DFT results

Pt₂SnGeO₂ (Pc) ((2,2) superlattice) was studied in PBEsol, where its volume equals 14.8 Å³/atom.
3R-TaSe2 (R3m) was studied in r2SCAN+D3(BJ), where its volume equals 22.1 Å³/atom. Measurements on TaSe2 (P63/mmc) find a volume of 21.58 Å³/atom (diffraction).
In₄TeS (Cm) ((1,1) superlattice) was studied in r2SCAN, where its volume equals 28.3 Å³/atom.
SrMg₂Ge₂ (strontium magnesium germanide) (I4/mmm) was studied in r2SCAN, where its volume equals 23.3 Å³/atom.
Within MACE-MPA-0 (machine-learned potential), the Mg-Co-Pt-In compound MgCoPtIn (P4/mmm) ((1,1) superlattice) is found to have a volume of 15.8 Å³/atom.
Within r2SCAN, MgMnMo₂O₈ (magnesium manganese molybdenum oxide) (P-1) ((2,2) superlattice) (remark: not the ground state) is found to have a volume of 11.0 Å³/atom.
BaCoRhP₂ (barium cobalt rhodium phosphide) (I-4m2) was studied in r2SCAN, where its volume equals 18.7 Å³/atom.
Within PET-OMat-S (machine-learned potential), Mo3MnInSnC2 (P3m1) (1 + 1 superlattice) is found to have a volume of 14.2 Å³/atom.